Calculations on Pd2AgZn (Fm-3m) (pressure: 8 GPa) with PET-OMAD-S (machine-learned potential) yield a min. optical phonon freq. at Γ (imag. as negative) of 163.9 cm^-1.

With GW (G0W0 from r2SCAN), we obtain for ordered In0.5Al0.5P0.5Sb0.5 (Pmm2) (at the lattice parameters of InGaPSb) a theoretical minimum direct band gap of 1.016 eV.

With r2SCAN, we obtain for CsKAuP (P21/m) (pressure: 2 GPa) (remark: doubtful) a ⟨ε∞⟩ of 6.544 and a directionally averaged long-wavelength refractive index of 2.558.

Calculations on NaMoAl2F6 (Fm-3m) (on the lattice of NaMoTl2F6) with PBEsol yield a largest single-site spin moment (m_max) of 1.873 μ_B.

With HSE12, we obtain for ordered Hg0.75Zn0.25Te (Amm2) (pressure: 1 GPa) a theoretical minimum direct band gap of 0.705 eV.

Calculations on Cs2ScInI4Br2 (P-1) with r2SCAN (remark: without LO-TO splitting) yield a highest optical phonon frequency at Γ of 234 cm^-1.

Calculations on gamma-TiAl with LDA yield a min. optical phonon freq. at Γ (imag. as negative) of 274.3 cm^-1.

With MS0, we obtain for Pt3Cu2 (P-3m1) a D(E) averaged from about 0.2 eV below to about 0.2 eV above EF of 0.772 states/eV per atom.

With r2SCAN, we obtain for AgCu2AsS4 (Pmn21) a formation energy of -0.26 eV per atom.

Calculations on Li2PtO3 (C2/m) (ε = +2.25% along [100], all other strain components zero) with r2SCAN yield a min. optical phonon freq. at Γ (imag. as negative) of 114.5 cm^-1, a ⟨ε∞⟩ of 5.074 and a directionally averaged long-wavelength refractive index of 2.252.

With r2SCAN, we obtain for FePt2Cd (P4/mmm) a volume per atom of 15.6 Å3/atom.

With HSE06, we obtain for LiLaS2 (R-3m) a formation energy of -2.00 eV per atom.

Calculations on ZrAu2 (I4/mmm) with LDA yield a volume per atom of 17.8 Å3/atom.

With PBEsol, we obtain for HfSnGe2O8 (I-4) a bulk elastic modulus of 210 GPa.

Calculations on ordered Hf0.75Zr0.25Se2 (C2/m) with PBEsol (remark: doubtful: it relaxed to a cell whose proportions differ from the given one's by over 8%) yield a theoretical bandgap energy of 0.00 eV.

Calculations on RuGe2 (I4/mcm) with HSE06 yield a D(E) averaged from about 0.4 eV below to about 0.4 eV above EF of 0.377 states/eV per atom, a Voigt–Reuss–Hill shear modulus of 86.17 GPa, an E_Hill of 222.9 GPa, an elastic tensor component C11 of 307.7 GPa, an elastic tensor component C12 of 125.6 GPa and an elastic tensor component C13 of 106.0 GPa.

Calculations on ordered ZnSe0.5S0.5 (P-4m2) with B1WC (remark: doubtful: it includes the strain energy of another functional's geometry) yield a ΔE_mix vs. F-43m ZnS and F-43m ZnSe of 9.634 meV atom⁻¹.

With r2SCAN, we obtain for ε-TaN (P-62m) (remark: without LO-TO splitting) a highest optical phonon frequency at Γ of 696 cm^-1.

Experimentally, CeO2 (Fm-3m) has a = 5.405 Å (fluorite, 90 K, synchrotron powder XRD) and a density of 7.216 g/cm³ (fluorite, 299 K, X-ray density). With r2SCAN, we obtain for ceria (CeO2) a lattice parameter along the a axis of 5.437 Å, a ρ_calc of 7.112 g/cm³, a mean nearest-neighbor separation of 2.354 Å, a distance from oxygen to the closest atom in its first coordination shell of 2.354 Å and a longest O–neighbour distance in the first coordination sphere of 2.354 Å.

Calculations on hcp Ag (P63/mmc) (+1.5% shear strain between [11-20] and [0001]) with mBEEF yield a D(E) averaged from about 0.2 eV below to about 0.2 eV above EF of 0.271 states/eV per atom, a Fermi velocity averaged over the Fermi surface of 14.08 10⁵ m/s, a total energy per atom referenced to zero strain of 0.148 meV atom⁻¹ and a shear stress of 0.271 GPa.

In the lab, TiIr3 (Pm-3m) shows a volume of 14.36 Å³/atom (diffraction). With HISS+SOC, we obtain for L12 TiIr3 a volume per atom of 14.0 Å3/atom.

With r2SCAN, we obtain for V4InZnC2 (P-6m2) a volume per atom of 12.5 Å3/atom.

With r2SCAN+D3(BJ), we obtain for Hf2ZrSeTe5 (P3m1) a min. optical phonon freq. at Γ (imag. as negative) of 17.33 cm^-1.

Calculations on ordered LiMgIn0.5Ga0.5O3 (C2) with SevenNet-l3i5 (machine-learned potential) yield a formation energy of -2.11 eV per atom.